Simulation summary

[PET-OMAD-S (machine-learned potential)] TiSe2, sheet, -1% biaxial strain in its plane: energy relative to the unstrained cell = 1.495 meV/atom, mean in-plane stress, positive in tension = -0.704 N/m
[BLYP+D4] cubic lanthanum aluminum oxide, ε_biax = +2.25% in the (001) plane, all other strains zero: energy relative to the unstrained cell = 14.93 meV/atom, mean in-plane stress, positive in tension = 9.157 GPa
[DFT-PBE] MgIrP2 (R3m): volume = 21.0 Å³/atom
[rVV10] orthorhombic palladium disulfide (Pbca) (remark: without LO-TO splitting): top optical phonon = 437 cm-1; vs expt.: PdS2 (Pbca): highest zone-centre phonon = 482 cm⁻¹ (film, 10 nm, polarized Raman)
[DFT-PBEsol] WC-type vanadium(III) nitride: density of states at the Fermi level = 0.137 states/eV per atom
[DFT-PBEsol] zinc-blende cadmium(II) telluride: volume = 34.2 Å³/atom; vs expt.: volume = 34.01 Å³/atom (diffraction)
[PW91] KAgCl2 (potassium dichloroargentate(I)) (P-3m1): elastic constant C13 = 21.33 GPa, elastic constant C33 = 52.63 GPa, elastic constant C44 = 7.12 GPa, Poisson's ratio (Hill average) = 0.394, longitudinal speed of sound in a polycrystal = 3.322 km/s, transverse speed of sound in a polycrystal = 1.391 km/s
[SCAN] Sb2S3 (antimony(III) sulfide), sheet, uniaxial Δa/a_0 = -1.6%, with a the shortest lattice vector: ionization energy = 6.01 eV